Task: estimate the DFT (r2SCAN) result for Mn2ThC2 (P-3m1).
Answer: maximum on-site magnetic moment 2.90 μ_B, saturation magnetisation μ_0M_s 0.00 T, magnitude of the spin polarization at the Fermi level 0.0 % and energy of the lowest non-ferromagnetic order relative to the ferromagnetic state -148 meV per magnetic atom

Q: What does r2SCAN+U give for CrBiO3 (Cmcm)?
A: The maximum on-site magnetic moment is 2.45 μ_B, the saturation magnetisation μ_0M_s is 0.00 T and the energy of the lowest non-ferromagnetic order relative to the ferromagnetic state is -1 meV per magnetic atom.
As measured, CrBiO3 (C2/c) has a saturation moment per atom of 0.01 μB (in a saturating field, approximate weak net moment of antiferromagnet, below 120 K). As measured, CrBiO3 (C2/c) has an ordered moment of 2.55 μB (for Cr, by neutron diffraction).

Task: estimate the r2SCAN+U result for FeNa2Cl2F4 (C2/m).
Answer: maximum on-site magnetic moment 4.00 μ_B and saturation magnetisation μ_0M_s 0.00 T

Q: What does DFT (r2SCAN) give for TiNi4Li3O8 (C2/m)?
A: The maximum on-site magnetic moment is 1.59 μ_B, the saturation magnetisation μ_0M_s is 0.25 T, the magnitude of the spin polarization at the Fermi level is 100 % and the energy of the lowest non-ferromagnetic order relative to the ferromagnetic state is -87 meV per magnetic atom.

Q: What does r2SCAN+U give for MnLi2F4 (P2_1/c)?
A: The maximum on-site magnetic moment is 4.25 μ_B, the saturation magnetisation μ_0M_s is 0.00 T and the energy of the lowest non-ferromagnetic order relative to the ferromagnetic state is -12 meV per magnetic atom.

Q: What does r2SCAN+U give for FeKO2 (Fd-3m)?
A: The maximum on-site magnetic moment is 3.62 μ_B, the saturation magnetisation μ_0M_s is 0.00 T and the energy of the lowest non-ferromagnetic order relative to the ferromagnetic state is -425 meV per magnetic atom.
In the lab, FeKO2 (Pbca) shows an ordered moment of 3.91 μB (for Fe, neutron powder diffraction).

Q: What does r2SCAN+U give for CrAl3O6 (R3)?
A: The maximum on-site magnetic moment is 2.42 μ_B, the saturation magnetisation μ_0M_s is 0.00 T and the energy of the lowest non-ferromagnetic order relative to the ferromagnetic state is -2 meV per magnetic atom.

Task: estimate the DFT (r2SCAN) result for MnLi2F5 (C2/c).
Answer: maximum on-site magnetic moment 3.24 μ_B, saturation magnetisation μ_0M_s 0.00 T and energy of the lowest non-ferromagnetic order relative to the ferromagnetic state -12 meV per magnetic atom

Task: estimate the DFT-PBE result for CeThP2 (P4/mmm).
Answer: maximum on-site magnetic moment 0.54 μ_B, saturation magnetisation μ_0M_s 0.08 T, magnitude of the spin polarization at the Fermi level 54 % and energy of the lowest non-ferromagnetic order relative to the ferromagnetic state 9 meV per magnetic atom

Q: What does r2SCAN+rVV10 give for Ta2TeSe3 (P3m1) (remark: the magnetic order is undecided)?
A: The maximum on-site magnetic moment is 0.40 μ_B, the saturation magnetisation μ_0M_s is 0.13 T, the magnitude of the spin polarization at the Fermi level is 25 % and the energy of the lowest non-ferromagnetic order relative to the ferromagnetic state is 1 meV per magnetic atom.

Q: What does DFT (r2SCAN) give for CuNiEu (Imma)?
A: The maximum on-site magnetic moment is 6.81 μ_B, the saturation magnetisation μ_0M_s is 1.66 T, the magnitude of the spin polarization at the Fermi level is 37 % and the energy of the lowest non-ferromagnetic order relative to the ferromagnetic state is 23 meV per magnetic atom.

Task: estimate the DFT (r2SCAN) result for MnKCl4 (R-3).
Answer: maximum on-site magnetic moment 3.62 μ_B, saturation magnetisation μ_0M_s 0.29 T and energy of the lowest non-ferromagnetic order relative to the ferromagnetic state 1 meV per magnetic atom

Task: estimate the r2SCAN+U result for CrK2Cl6 (Fm-3m) (remark: the magnetic order is undecided).
Answer: maximum on-site magnetic moment 2.06 μ_B, saturation magnetisation μ_0M_s 0.10 T and energy of the lowest non-ferromagnetic order relative to the ferromagnetic state 2 meV per magnetic atom

Task: estimate the DFT (r2SCAN) result for Al7Mn8Si9 (P4mm) (remark: the magnetic order is undecided).
Answer: maximum on-site magnetic moment 0.22 μ_B, saturation magnetisation μ_0M_s 0.04 T, magnitude of the spin polarization at the Fermi level 97 % and energy of the lowest non-ferromagnetic order relative to the ferromagnetic state 1 meV per magnetic atom

Q: What does DFT-PBE give for LaBiMn2O6 (Pmn21)?
A: The maximum on-site magnetic moment is 3.29 μ_B, the saturation magnetisation μ_0M_s is 0.76 T, the magnitude of the spin polarization at the Fermi level is 100 % and the energy of the lowest non-ferromagnetic order relative to the ferromagnetic state is 16 meV per magnetic atom.

Q: What does DFT-PBE give for Al6Ga2Fe4Gd (Immm)?
A: The maximum on-site magnetic moment is 7.02 μ_B, the saturation magnetisation μ_0M_s is 0.08 T, the magnitude of the spin polarization at the Fermi level is 43 % and the energy of the lowest non-ferromagnetic order relative to the ferromagnetic state is -2 meV per magnetic atom.

Q: What does hybrid DFT (HSE06) give for Cr3MnNaS6 (C2)?
A: The maximum on-site magnetic moment is 4.50 μ_B, the saturation magnetisation μ_0M_s is 0.82 T and the energy of the lowest non-ferromagnetic order relative to the ferromagnetic state is 12 meV per magnetic atom.

Task: estimate the DFT (r2SCAN) result for Pa2USn (I4/mcm).
Answer: maximum on-site magnetic moment 1.70 μ_B, saturation magnetisation μ_0M_s 0.00 T, magnitude of the spin polarization at the Fermi level 0.0 % and energy of the lowest non-ferromagnetic order relative to the ferromagnetic state -91 meV per magnetic atom

Q: What does DFT-PBE give for PdMnSi (P-62m)?
A: The maximum on-site magnetic moment is 3.21 μ_B, the saturation magnetisation μ_0M_s is 0.86 T, the magnitude of the spin polarization at the Fermi level is 54 % and the energy of the lowest non-ferromagnetic order relative to the ferromagnetic state is 67 meV per magnetic atom.

Task: estimate the DFT (r2SCAN) result for VCrO3 (R-3).
Answer: maximum on-site magnetic moment 2.36 μ_B, saturation magnetisation μ_0M_s 0.00 T and energy of the lowest non-ferromagnetic order relative to the ferromagnetic state -45 meV per magnetic atom

Q: What does DFT (r2SCAN) give for K3Cu2O4 (Cmcm)?
A: The maximum on-site magnetic moment is 0.58 μ_B, the saturation magnetisation μ_0M_s is 0.00 T and the energy of the lowest non-ferromagnetic order relative to the ferromagnetic state is -4 meV per magnetic atom.

Q: What does DFT (r2SCAN) give for FeLi2Cl4 (Cmmm)?
A: The maximum on-site magnetic moment is 3.53 μ_B, the saturation magnetisation μ_0M_s is 0.00 T and the energy of the lowest non-ferromagnetic order relative to the ferromagnetic state is -78 meV per magnetic atom.

Task: estimate the DFT-PBE result for IrAgF6 (P4_2/mcm).
Answer: maximum on-site magnetic moment 0.85 μ_B, saturation magnetisation μ_0M_s 0.19 T, magnitude of the spin polarization at the Fermi level 100 % and energy of the lowest non-ferromagnetic order relative to the ferromagnetic state 10 meV per magnetic atom

Task: estimate the DFT (r2SCAN) result for Bi2Mn2Ba (I4/mmm).
Answer: maximum on-site magnetic moment 4.28 μ_B, saturation magnetisation μ_0M_s 0.00 T and energy of the lowest non-ferromagnetic order relative to the ferromagnetic state -255.7 meV per magnetic atom
Experiment gives Bi2Mn2Ba (I4/mmm) an ordered moment of 3.83 μB (ThCr2Si2-type, single crystal, for Mn, 4 K, single-crystal neutron diffraction).